Computed values

formula, symmetry, case, theory, remark, result, experimental value
InAlNAs, R3m, keeping the InGaNAs lattice, MS2, doubtful, Fermi velocity averaged over the Fermi surface 4.151 10⁵ m/s, -
1T-chromium ditelluride, -, keeping the RhTe2 lattice, rVV10, -, net magnetization 0.9 μ_B/atom, unstrained CrTe2 (P-3m1): saturation moment per atom 0.7 μB (magnetisation)
L10 NiFe, -, -, DFT-PBEsol, -, DOS within ~0.2 eV of EF 0.635 states/eV per atom; Fermi velocity averaged over the Fermi surface 4.596 10⁵ m/s; electron spin polarization in an energy window around EF -28.98 %; isotropic shear modulus μ (Hill approximation) 103.4 GPa; polycrystalline Young's modulus (Hill) 265.8 GPa; elastic stiffness constant C11 390.0 GPa, -
ordered AlAs0.5Sb0.5, P3m1, "ε_biax = -3% in the (0001) plane, all other strains zero", DFT-PBEsol, without LO-TO splitting, highest optical phonon frequency at Γ 379 cm-1, -
zinc-blende ZnS, -, -1% isotropic strain within the (111) plane, DFT-PBE, -, strain energy per atom 2.095 meV atom⁻¹; mean biaxial stress (tension positive) -1.521 GPa, -
Ga5AlP2As4, R3, -, DFT-PBEsol, -, direction-averaged hole mass mh (harmonic mean) 0.179 m_e, -
intermetallic MoRhNi2, P3m1, -, SevenNet-0 (machine-learned potential), -, cell volume per atom 13 Å3/atom, -
HfZr2NbO8, P-4m2, -1.5% biaxial strain in the (001) plane, DFT (LDA), "doubtful: the average over energy may be far from the value at the Fermi level itself, and can even change the other way", DOS within ~0.4 eV of EF 0.263 states/eV per atom, -
rock-salt titanium carbide, -, -, DFT-PBEsol, -, cell volume per atom 10 Å3/atom, volume 10.13 Å³/atom (diffraction)
ordered AlP0.5As0.5, R3m, -, PET-MAD-S 1.6 (machine-learned potential), -, cell volume per atom 22 Å3/atom, -
CuS, F-43m, -, DFT (r2SCAN), -, incompressibility 93 GPa, -
ordered Sn0.125Ge0.875Se, Cm, -, DFT (r2SCAN), -, electron effective mass 0.23 m_e, -
LiAgTa2O6, R3, -3% biaxial strain in the (0001) plane, DFT-PBE, -, out-of-plane strain ε⊥ for the (0001) orientation 2.240 %, -
Hg2AsBr, R-3m, -, DFT-PBE, -, cell volume per atom 27 Å3/atom, -
NaCl-type copper(I) chloride, -, -, PBEsol+D3, doubtful: it includes the strain energy of another functional's geometry, energy difference ΔE with respect to the wurtzite phase 158.9 meV atom⁻¹, -
zirconium tungsten oxide (ZrWO5), I4mm, -, DFT-PBEsol, -, unit-cell edge length a 5.303 Å; c-axis lattice parameter 9.725 Å; calculated density 4.312 g/cm3; average nearest-neighbor distance 1.872 Å, -
intermetallic Ni2Cu3Al3, C2/m, -, DFT-PBEsol, -, DOS within ~0.2 eV of EF 0.341 states/eV per atom, -
calcium tin lead chloride (CaSnPbCl6), P312, -, DFT-PBEsol, without LO-TO splitting, highest optical phonon frequency at Γ 234 cm-1, -
Ga3AlP2As2, Amm2, -, PBEsol+D3, -, cell volume per atom 21 Å3/atom, -
SnSi3Ge4, P-4m2, +1.6% uniaxial strain along [001], DFT-PBE, -, mean transverse strain ε_trans -0.416 %, -
iron carbide (Fe4C), Pm-3m, keeping the Fe4N lattice, DFT (LDA), doubtful, net magnetization 1.0 μ_B/atom, -
tin cadmium sulfide (SnCdS2), P-6m2, -, rev-vdW-DF2, -, cell volume per atom 31 Å3/atom, -
Ba4BiAsSb2O12, I4/mmm, +2% uniaxial deformation along [001], PBEsol+D3, -, DOS within ~0.4 eV of EF 0.071 states/eV per atom, -
Zn4Te3O, P-43m, -, revPBE, doubtful, DOS within ~0.2 eV of EF 0.109 states/eV per atom, -